At the r2SCAN+rVV10 level, KTlLa2Se4 (R-3m) shows a V/N of 32 Å³ per atom.
According to r2SCAN+U, 2H-copper scandium oxide (P6₃/mmc) has a V/N of 13 Å³ per atom. In experiments on it, the volume is 12.78 Å³/atom (11 K, diffraction).
At the DFT-r2SCAN level, BiAs₃O₆ (P1̄) shows a V/N of 16 Å³ per atom.
According to r2SCAN+rVV10, Cu4SeS3 (P4mm) has a V/N of 17 Å³ per atom.
According to DFT-r2SCAN, PtZn3 (Cm) has a V/N of 14 Å³ per atom.
According to DFT (LDA), Ca₂IrN (Cmcm) has a V/N of 18 Å³ per atom.
According to r2SCANh, La8Ti7IrNb7WO48 (P1) has a V/N of 13 Å³ per atom.
At the DFT-r2SCAN level, Ca₂Zn₂ThSi₃O₁₂ (I4₁/acd) shows a V/N of 11 Å³ per atom.